First-principles data

CO2 in Pbcn, at 4.5 GPa
functional: r2SCAN0
computed Eg^dir: 9.719 eV

UCdO4 in Cmmm, +0.8% uniaxial strain along [001]
functional: HISS
computed Eg^dir: 4.839 eV

Sn2Pb2SSe3 in P3m1, at 4.5 GPa
functional: evGW0@r2SCAN
computed Eg^dir: 0.596 eV

CdSiO3 in P21/c
functional: mTASK
computed Eg^dir: 4.902 eV
experimental value: band gap = 5.1 eV (powder, 10 K, synchrotron UV-VUV luminescence excitation edge)

Bi6O8Se in R-3, on the lattice of Bi6O8S
functional: HSE06 hybrid DFT
computed Eg^dir: 2.890 eV
optical transition energy (median): 5.814 eV

Mg2Pb3GeSn2Se8 in C2/m
functional: HSE06 hybrid DFT
computed Eg^dir: 0.464 eV

BaMgSeSO8 in R3
functional: DD-RSH-CAM
computed Eg^dir: 9.285 eV

C2H6Se2 in P2_12_12_1
functional: LC-ωPBE
computed Eg^dir: 10.05 eV

C18H10Cl2O2S2 in P-1, +1.5% uniaxial strain along [100], other dimensions held
functional: HSE06+D3
computed Eg^dir: 2.097 eV
E_strain: -0.061 meV atom⁻¹
uniaxial stress σ (positive in tension): 0.169 GPa
experimental value: unstrained C18H10Cl2O2S2 (P-1): optical gap = 2.08 eV (295 K, optical spectroscopy)

RbTlF2 in Amm2
functional: HSE06 hybrid DFT
computed Eg^dir: 4.367 eV

ScO2 in C2/m
functional: DFT-LDA
computed Eg^dir: 3.510 eV

Ti3PtS8 in R-3m, +4.5% biaxial strain in the (0001) plane, other dimensions held
functional: HSE06+D3
computed Eg^dir: 1.257 eV
E_strain: 33.92 meV atom⁻¹
mean in-plane stress (negative in compression): 5.930 GPa

C8H6S2 in P2_1/c, +1.5% uniaxial strain along [001]
functional: DD-r2SCANH
computed Eg^dir: 4.856 eV

Ba2BiTaO6 in C2/m
functional: HSE06 hybrid DFT
computed Eg^dir: 3.592 eV
experimental value: Ba2BiTaO6 (R-3): band gap = 3.2 eV (film, 40 nm, optical absorption)

LaScO2Se in Cmcm
functional: AM05
computed Eg^dir: 2.166 eV

Hf4Fe4Co2Rh2AlIn3 in Fmm2
functional: HSE12s
remark: doubtful
computed Eg^dir: 0.987 eV